First-principles data

cubic Laves phase ZrCo₂; DFT-r2SCAN; formation energy per atom: -0.2 eV/atom; vs experiment: formation enthalpy -107 kJ/mol, or -0.371 eV/atom (298 K, direct synthesis calorimetry)